Simulation summary

Cr2B in I4/mcm, (211) surface, no spin
functional: r²SCAN
work function Φ: 4.9 eV
measured: Cr2B (phase not stated): work function = 2.58 eV (298 K)

ThCo$_2$Al$_{10}$ in Cmcm
functional: r²SCAN
G: 72 GPa
Young's modulus: 179 GPa

CaAs in P-62m
functional: r²SCAN
V/N: 26 Å³/atom
measured: volume = 26.39 Å³/atom (diffraction)

cherepanovite (RhAs)
functional: r²SCAN
enthalpy of formation: -0.5 eV/atom

Li$_2$CuW$_2$O$_8$ in P$\bar{1}$
functional: r2SCAN+U
G: 53 GPa
Young's modulus: 134 GPa

Th$_2$Cu$_2$Sn in Cmmm, (041)-oriented surface
functional: r²SCAN
γ$_{surf}$: 1.2 J/m2

Mg3Cr2O7 in Cmc21, temperature: 300
functional: Boltzmann equation in the hybrid HSE06
remark: without scattering by spins
HSE06-BTE ⟨κ$_l$⟩ at room temperature: 4.50 W m-1 K-1
smallest eigenvalue of κ$_{lat}$ (HSE06, phonon BTE, T = 300 K): 3.87 W m-1 K-1
ratio of κ$_L$ along the most conductive direction to that along the least conductive at room temperature (Boltzmann transport, HSE06): 1.26

TaBSe in R$\bar{3}$m, start: r²SCAN
functional: G0W0's levels and their symmetry (from r2SCAN, with HSE06's spin-orbit coupling)
class margin from G₀W₀ quasiparticle energies: 0.18 eV
signed inversion gap at the G0W0 level (negative when bands are inverted): 0.18 eV

chalcopyrite ZnSiP2 in I-42d
functional: HSE06, without spin-orbit coupling
calculated absorber energy bandgap (E$_g$) in the photodiode: 2.00 eV

CaNiIn2 in Cmcm, (041) surface, no spin
functional: r²SCAN
γ$_{surf}$: 0.9 J/m2

B$_6$As in R$\bar{3}$m
functional: DD-RSH-CAM with spin-orbit coupling
calculated DD-RSH-CAM minimum direct gap minus fundamental gap: 0.21 eV

NdFeO$_3$ perovskite, (121)-oriented surface
functional: r2SCAN+U
γ$_{surf}$: 1.3 J/m2

Nb$_{13}$In$_3$ in Amm2
functional: r²SCAN
theoretical density: 8.62 g cm⁻³
energy above the convex hull of competing phases: 53 meV per atom
cohesive energy of the solid: 5.69 eV/atom
electronic density of states at the Fermi level N(E$_F$): 0.91 per eV per atom

S$_4$N$_2$ in P4$_2$nm
functional: strained cells' stresses (r2SCAN)
longitudinal modulus C$_L$ as entered in AMSET: 15 GPa

Heusler Pd2MnAl in Fm-3m
functional: r²SCAN
B$_0$: 155 GPa

Sc$_2$InAl in Fm$\bar{3}$m, (331)-oriented surface
functional: r²SCAN
γ$_{surf}$: 1.3 J/m2

La$_7$Ir$_5$ in C2/m
functional: r²SCAN
E$_p$,mid/E$_p$,max of the three principal plasma energies: 0.85
solar absorptivity of a planar surface: 48 %
daylight transmittance at a film thickness of 10 nm: 22 %
−ε$_1$/ε$_2$ at 633 nm: 0.00
optical reflectivity at a wavelength of 633 nm: 48 %
reflectance difference between polarizations at 633 nm: 12 points

IrGeAs in P2$_1$/c, (010)-oriented surface
functional: r²SCAN
γ$_{surf}$: 1.6 J/m2

ternary skutterudite Ge3Ir2S3 in R-3
functional: r2SCAN's bands fitted to HSE06's (with spin-orbit coupling)
E$_g$ of the adopted band structure in HSE06 with spin-orbit interaction: 1.60 eV

Zn$_4$BeS$_5$ in I$\bar{4}$m2
functional: Boltzmann equation in the hybrid HSE06
relative coherence contribution to the lattice thermal conductivity at room temperature (BTE, HSE06): 0.79 %
ratio of κ$_L$ along the most conductive direction to that along the least conductive at room temperature (Boltzmann transport, HSE06): 1.36
smallest eigenvalue of κ$_{lat}$ (HSE06, phonon BTE, T = 300 K): 15.47 W m-1 K-1
mean relative phonon linewidth at room temperature (HSE06): 1.3 %
HSE06-BTE ⟨κ$_l$⟩ at room temperature: 19.22 W m-1 K-1

Sc$_5$Sb$_4$Te in C2/m
functional: r2SCAN+rVV10
theoretical density: 5.54 g cm⁻³
energy above the convex hull of competing phases: 4 meV per atom
cohesive energy of the solid: 4.67 eV/atom
electronic density of states at the Fermi level N(E$_F$): 0.26 per eV per atom

CrHf$_2$O$_6$ in P$\bar{1}$, temperature: 300, mass of: Hf, mass: 91.2
functional: Boltzmann equation in r2SCAN+U, with Hf's mass set to 91.2
remark: without scattering by spins
b-axis κ$_L$ at room temperature (r2SCAN+U, phonon BTE, one element's mass altered): 11.32 W m-1 K-1
c-axis lattice thermal conductivity at room temperature from the Boltzmann transport equation in r2SCAN+U with the atomic mass of one element modified: 12.44 W m-1 K-1

HfTeO5 in C2/c
functional: the Bethe-Salpeter equation for an X-ray absorption spectrum (on r2SCAN's bands)
remark: at one of O's 3 sites
Bethe–Salpeter O 1s photoabsorption cross section at the lowest-energy peak: 1.59 Mb

SrAlSiN3 in Cc, temperature: 600, bands: hse06, carriers: holes, doping: 19
functional: AMSET without the carriers' screening of phonons (r2SCAN's bands fitted to HSE06's, with spin-orbit coupling)
AMSET-predicted Seebeck coefficient α at n$_h$ = 10¹⁹ cm⁻³ and T = 600 K: 373 μV K⁻¹
AMSET-calculated p-type power factor maximized over carrier concentration at 600 K: 3.0 μW/(cm K²)
peak thermoelectric power factor (PF) for holes along the most favorable axis calculated with AMSET at 600 K: 5.9 μW/(cm K²)
AMSET p-type PF_best/PF_worst at 600 K and the optimal doping for the best axis: 3.8
p-type zT_max at 600 K for an assumed κ$_{lat}$: 0.16